r2SCAN, harmonic gives Ni3Ge2 (Pnma) a root-mean-square displacement of Ge along one axis at 298 K by r2SCAN of 0.08 Å.
the Bethe-Salpeter equation for an X-ray absorption spectrum (on r2SCAN's bands) gives Hg4BeSe5 (I-4, No. 82) a cross-section at the first peak of the Be K edge by the Bethe-Salpeter equation of 7.60 Mb.
DFT (r2SCAN) gives MgCdZn2O4 (Pmn2_1, No. 31) (temperature: 300) a lattice thermal conductivity along c at 300 K by the Boltzmann equation in r2SCAN of 13.01 W/(m K).
HSEsol gives CdZn2Te3 (Cc, No. 9) (remark: without LO-TO splitting) a highest zone-center phonon frequency of 186 cm-1.
DFT (r2SCAN) gives HfZrTi2Sb2 (I4mm, No. 107) a ratio of the second-greatest to the greatest of the three principal plasma energies of 0.92, a share of sunlight that a flat surface absorbs of 46 %, a transmittance of daylight through a film 200 nm thick of 0.00 %, a plasmonic quality −ε1/ε2 at 555 nm of 0.00, a reflectance at 555 nm of 48 % and a contrast of the reflectance between polarisations at 555 nm of 9 points.
DFT (r2SCAN) gives Ca3La2Ge3O12 (Ia-3d, No. 230) a calculated least direct gap of 3.65 eV.
G₀W₀@r2SCAN gives AsSeS (C2/m, No. 12) an electrons' onset of fast impact ionisation by G0W0 of 4.12 eV, a calculated band gap by G0W0, as the ionisation rates use it of 0.71 eV, a holes' onset of fast impact ionisation by G0W0 of 3.3 eV and a lifetime of electrons 15 eV above the conduction bottom by G0W0 of 0.51 fs.
DFT (r2SCAN) gives Sc2SnTe (Cmcm) a calculated band gap of 0.00 eV.
hybrid DFT (HSE06) gives α-GaO(OH) (Pnma) a formation energy of -1.63 eV/atom. In experiments on it, the formation enthalpy is -705.1 kJ/mol (powder, from solubility measurements and heat-capacity entropy).
rev-vdW-DF2 predicts that Sn4Sb3 (R-3m, No. 166) has a net magnetic moment of 0.00 μB/atom.
r2SCAN+rVV10 gives Ra3BiO (Pm-3m, No. 221) a net magnetic moment of 0.00 μB/atom.
DFT (r2SCAN) predicts that CaPt5Si2 (Immm, No. 71) has a formation energy of -0.89 eV/atom.